At the DFT-PBEsol level, Ca3LaCd4Si4 (space group C2/m) shows an incompressibility of 53 GPa.

At the SG4 level, GeMg<sub>2</sub>P<sub>4</sub>Si (space group #82) shows a mean atomic volume of 21.1 Å3/atom.

According to r2SCAN+rVV10, ordered ZrS<sub>0.5</sub>Se<sub>1.5</sub> (space group #2) has a mean atomic volume of 25.7 Å3/atom.

At the MS-B86bl level, CdCuTiZn (space group #47) (on the lattice of TiCuZnAl) shows a DOS within ~0.2 eV of E<sub>F</sub> of 1.005 states/eV per atom and a mean carrier speed at the Fermi energy of 3.293 10⁵ m/s.

At the PET-OMat-S (machine-learned potential) level, Ba<sub>2</sub>H<sub>6</sub>Os (space group #225) shows a lowest zone-centre optic mode frequency (negative when imaginary) of 97.88 cm^-1.

At the DFT-r2SCAN level, HfScCu (space group P4/nmm) (remark: doubtful) shows an ω<sub>p</sub> ∥ c of 2.924 eV.

According to PET-OMAD-S (machine-learned potential), LaRhSn<sub>3</sub> (space group #107) has a ΔH<sub>f</sub> of -0.69 eV/atom.

According to DFT-HSE06, AlIn<sub>3</sub>P<sub>3</sub>Sb (space group #25) has a lowest zone-centre optic mode frequency (negative when imaginary) of 64.07 cm^-1.

According to MACE-MPA-0 (machine-learned potential), Al<sub>3</sub>As<sub>4</sub>Ca<sub>4</sub>GaO<sub>4</sub> (space group #1) has an incompressibility of 64 GPa.

According to DFT-HSE06, BC<sub>4</sub>CuN<sub>4</sub> (space group #215) (-1.5% uniaxial strain along [001]) (remark: without LO-TO splitting) has a top zone-centre optical mode of 2370 cm^-1.

At the DFT-r2SCAN level, HfNiPt<sub>2</sub> (space group #139) shows an intrinsic resistivity at 300 K of 14.2 μΩ-cm.

At the DFT-PBEsol level, CdRh<sub>5</sub> (space group #123) (+1.2% uniaxial strain along [110]) shows a DOS within ~0.2 eV of E<sub>F</sub> of 1.299 states/eV per atom, an E<sub>strain</sub> of 1.716 meV per atom and a uniaxial stress (tension positive) of 3.091 GPa.

At the evGW0@PBEsol level, Ga2IClBr4 (space group P1) shows a theoretical direct band gap of 3.997 eV.

At the PBEsol+D3(BJ) level, Li10N3Br (space group P-6m2) (-1% biaxial strain in the (0001) plane) shows a mean atomic volume of 12.3 Å3/atom.

At the DFT-PBEsol level, Ag<sub>2</sub>CuPS<sub>4</sub> (space group #82) shows an effective mass of electrons of 0.19 m_0.

According to DFT-r2SCAN, AlCV<sub>2</sub> (space group #166) has a ΔH<sub>f</sub> of -0.52 eV/atom. As measured, AlCV2 (P63/mmc) has a formation enthalpy of -188 kJ/mol (give or take 0.037, at 298 K, from a reaction's equilibrium temperature).

According to DFT-PBEsol, N<sub>4</sub>Y<sub>3</sub>Zr<sub>2</sub> (space group #164) has a DOS within ~0.2 eV of E<sub>F</sub> of 0.428 states/eV per atom, an elastic stiffness coefficient c<sub>11</sub> of 314.6 GPa, an elastic stiffness coefficient c<sub>12</sub> of 85.74 GPa, an elastic stiffness coefficient c<sub>13</sub> of 70.67 GPa, an elastic stiffness coefficient c<sub>33</sub> of 260.0 GPa and an elastic stiffness coefficient c<sub>44</sub> of -8.06 GPa.

According to evGW0@r2SCAN, SrZn2PbTeSe3 (space group Pm) has a theoretical direct band gap of 2.485 eV.

According to PET-OMat-S (machine-learned potential), NiTeZn (space group #216) has a ΔH<sub>f</sub> of -0.19 eV/atom.

According to DFT (LDA), ordered Mg<sub>0.5</sub>Zn<sub>0.5</sub>Se (space group #166) has an effective mass of electrons of 0.21 m_0.

According to AFQMC, BHS (space group #11) has a cohesive energy per atom of 4.088 eV/atom.

At the PET-MAD-S 1.6 (machine-learned potential) level, Nb<sub>2</sub>Pt (space group #140) (+0.8% biaxial strain in the (001) plane) shows a lowest zone-centre optic mode frequency (negative when imaginary) of 85.64 cm^-1.

At the mBEEF level, Ba<sub>2</sub>BiO<sub>6</sub>Sc (space group #148) (-1% biaxial strain in the (0001) plane) shows a mean atomic volume of 14.8 Å3/atom.

At the DFT-HSE06 level, BaO<sub>2</sub>Y<sub>2</sub> (space group #139) shows a mean atomic volume of 29.0 Å3/atom.